Computed values

Task: estimate the PET-MAD-S 1.6 (machine-learned potential) result for chalcopyrite CuInSe2 [I-42d] (+0.8% uniaxial strain along [110]).
Answer: κl,avg (300 K) 6.005 W/m·K, lattice thermal conductivity perpendicular to the c axis at 300 K 5.915 W/m·K, κL,c(300 K) 6.186 W/m·K and orientation-averaged phonon thermal conductivity at 300 K for isotopically pure material 6.037 W/m·K
In experiments on unstrained CuInSe2 (I-42d), the thermal conductivity is 5 W/(m K) (polycrystal, 295 K, less the electrons' part, laser flash). In experiments on unstrained CuInSe2 (chalcopyrite, I-42d), the thermal conductivity is 0.086 W/(cm K).

Q: What does rVV10 give for CsTlZrBr6 [R3]?
A: The formation energy is -1.72 eV atom⁻¹.

Q: What does BEEF-vdW give for orthorhombic ordered Rb0.5Na0.25K0.25H [Cmmm]?
A: The lowest q = 0 optical phonon frequency ν_opt (minus sign if imaginary) is -197.1 1/cm.

Task: estimate the optB86b-vdW result for tetragonal MoW2Ta2 [I4mm].
Answer: formation energy -0.13 eV atom⁻¹

Task: estimate the MS-PBEl result for YPd [Cmcm].
Answer: electronic density of states near the Fermi level (within about 0.2 eV) 0.670 states/eV per atom and mean Fermi velocity ⟨vF⟩ 4.610 10⁵ m/s

Q: What does PBEsol give for monoclinic Au3Ag3H4F2 [Cm] (remark: doubtful)?
A: The average electronic part of the relative permittivity is 14.72 and the n_avg (long-wavelength limit, mean over directions) is 3.836.

Q: What does MACE-MPA-0 (machine-learned potential) give for Al2CS [I-42d]?
A: The V/N is 15.1 Å³/atom.

Q: What does LAK give for tetragonal MgCsRbBrCl3 [I4mm] (ε_biax = +2% in the (001) plane)?
A: The strain-induced change in total energy is 3.386 meV/atom and the mean in-plane normal stress in the tension-positive convention is 0.908 GPa.